V₂O₃ in P1̄ was studied in r2SCAN+U, where its mean atomic volume equals 14.0 Å^3/atom. Experiment gives V2O3 (R-3c) a volume of 9.86 Å³/atom (diffraction).
CoMn3Te4 in I-42m was studied in r2SCAN+rVV10, where its mean atomic volume equals 28.0 Å^3/atom.